Simulation summary

Formula; Symmetry; System; Functional; Remark; Computed band gap [eV]; experimental value
PtSSe; C2/m; -; HSE06+D3(BJ); -; 0.80; -
Cd2Hg4Te3SSe2; P1; -; PBE0-1/3; -; 1.58; -
indium ruthenium arsenide InRuAs; P-62m; in the MgRuAs lattice; HSE06; -; 0.00; -
yttrium nickel zinc silicide Y2NiZnSi2; Pmm2; -; HISS; -; 0.00; -
NbRuCu2 intermetallic; P4/mmm; -; PBEsol; -; 0.00; -
PdAuAgCu intermetallic; I-4m2; -; HSE06; -; 0.00; -
AlSbO4; P2/c; -; DD-RSH-CAM+SOC; -; 5.91; -
post-perovskite MgGeO3; Cmcm; +1.5% [010] uniaxial strain; HSE06; -; 4.64; unstrained MgGeO3 (Pbca): optical gap 5.68 eV (polycrystal, 295 K, diffuse reflectance)
NbW intermetallic; Cmmm; pressure: 5 GPa; HSE06; -; 0.00; -
1T-VSe2; -; strained +1.5% in shear between [1-100] and [11-20]; HSE06+D3(BJ); doubtful: the cell isn't fully relaxed; 0.00; -
LiBTiO4; I-4; -; DD-r2SCANH; -; 7.05; -
Ga5P3Sb2; R3m; +2% biaxial strain in the (11-20) plane; HISS; -; 0.39; -
MgGa2Zn2 intermetallic; I4/mmm; -; HSE06; -; 0.00; -
SnSi4C5; Imm2; -; vdW-DF3-opt1; -; 0.92; -
CdMg3TeSSe2; Amm2; -; HSE06; -; 2.07; -
Mg3Zn2 intermetallic; P-3m1; -; HSE06; -; 0.00; -
MgZn4S4Se; R3m; (0001) biaxial strain, ε = +3%; r2SCAN+D3(BJ); -; 2.14; -
HAlS2; R3m; -; LDA; -; 2.62; -
LiYPtPb intermetallic; F-43m; -; HSE06; -; 0.68; -
RbScF2BrCl; I4/mmm; -; r2SCAN+D3(BJ); -; 4.45; -
TiZn3; P63/mmc; -; SCAN+rVV10; -; 0.00; -
Li7Sb; P-6m2; on the lattice of Mg7Sb; PBEsol; -; 0.00; -
SnGeO3; R-3; -; HSE06; -; 3.00; -
ZrZnCoAl intermetallic; F-43m; -; PBEsol+SOC; -; 0.00; -